First-principles data

Formula & Space group & measured & Functional & Volume [Å^3/atom] \\
\hline
cubic mercury telluride & F-43m, no. 216 & volume = 33.85 Å³/atom (diffraction) & DFT-PBEsol & 35 \\
MgPbSSe & P-6m2 & - & DFT (LDA) & 22 \\